First-principles data

| Formula | Space group | System | Method | Remark | V/N [Å³/atom] | experiment |
|---|---|---|---|---|---|---|
| CuNi4SbSn2 | I4/mmm, tetragonal | - | r2SCAN+rVV10 | - | 16.2 | - |
| GaPt2Sc | P4/mmm, tetragonal | - | LDA | - | 15.6 | - |
| CsRbMg2SbP | P-3m1 | - | SOGGA | - | 34.1 | - |
| Br4Ge | I-42m, tetragonal | at 4.5 GPa | LDA | - | 25.1 | Br4Ge (P21/c) at ambient pressure: volume = 34.68 Å³/atom (93 K, diffraction) |
| BiCaK | P4/nmm, tetragonal | - | r²SCAN | - | 40.9 | - |
| C4H10N4O2 | P-1 | at 4 GPa | HSE06+D3 | - | 7.1 | - |
| CuPb4Se2Te3 | I4mm, tetragonal | - | GGA-PBEsol | - | 28.6 | - |
| CPb2Si | R3m, rhombohedral | at 1.5 GPa | PET-MAD-S 1.6 (machine-learned potential) | doubtful: it relaxed to a cell whose proportions differ from the given one's by over 8% | 22.0 | - |
| Pb4SSeSn4Te6 | P-1, triclinic | - | PET-MAD-S 1.6 (machine-learned potential) | - | 32.1 | - |
| CoS6V2 | C2/m, monoclinic | - | r2SCAN+D3(BJ) | - | 17.1 | - |
| ordered SnS0.2Se0.8 | C2/m, monoclinic | at 1.5 GPa | SevenNet-0 (machine-learned potential) | - | 26.5 | - |
| Rh3W | P63/mmc, hexagonal | - | HSE | - | 13.8 | volume = 14.00 Å³/atom (diffraction) |